Simulation summary

Q: What does SevenNet-0 (machine-learned potential) give for perovskite EuTiO3 in Pm-3m (biaxial ε∥ = -1.2%, (110) plane)?
A: The E(ε) − E(0) is 3.698 meV/atom and the average in-plane normal stress (+ tensile, − compressive) is -4.119 GPa.

Task: estimate the GGA-PBE result for cubic Pb2ZrHfO6 in Fm-3m.
Answer: electron band mass 0.26 m₀

Task: estimate the GGA-PBEsol result for tetragonal PdFeCo3Ni3 in P4mm.
Answer: calculated electronic band gap 0.00 eV

Q: What does GGA-PBE give for monoclinic LiNbSe3 in C2/m (remark: doubtful: the gap is so narrow that the bands may be crossed or inverted)?
A: The calculated electronic band gap is 0.14 eV.

Task: estimate the GGA-PBEsol result for Ni3Pd in R-3m.
Answer: DOS near EF (about ±0.2 eV) 1.634 states/eV per atom, average Fermi velocity 2.581 10⁵ m/s, spin polarization near the Fermi level -76.19 % and maximum local spin moment 0.707 Bohr magnetons

Task: estimate the GGA-PBE result for tetragonal TiVO4 in I-4m2.
Answer: average volume per atom 11.3 Å3/atom

Q: What does DFT-LDA give for GeTe in Ibam?
A: The average volume per atom is 34.0 Å3/atom.
Measurements on GeTe (Fm-3m) find a volume of 26.81 Å³/atom (diffraction).

Q: What does GGA-PBE give for orthorhombic CrTaS4 in Cmmm (constrained to the CrTaSe4 lattice)?
A: The net magnetization is 0.47 Bohr magnetons per atom.

Q: What does PET-OMat-S (machine-learned potential) give for TiRuNiAl in P4mm?
A: The E_f is -0.66 eV atom⁻¹.

Q: What does GGA-PBE give for trigonal GeC4Si3 in P3m1 (at 5 GPa)?
A: The electron band mass is 0.50 m₀.

Task: estimate the r²SCAN result for tetragonal MnAu2 in I4/mmm (constrained to the BeAu2 lattice).
Answer: DOS near EF (about ±0.2 eV) 0.375 states/eV per atom, average Fermi velocity 8.490 10⁵ m/s, spin polarization near the Fermi level -32.15 % and maximum local spin moment 3.933 Bohr magnetons
In the lab, unstrained MnAu2 (CaC2 type, I4/mmm) shows an ordered moment of 3 μB (for Mn).

Task: estimate the GGA-PBEsol result for monoclinic Sc2AlGaSiO8 in Cm.
Answer: minimum distance from Sc to its nearest neighbors 1.941 angstrom and longest center-to-vertex distance in the Sc coordination polyhedron 2.070 angstrom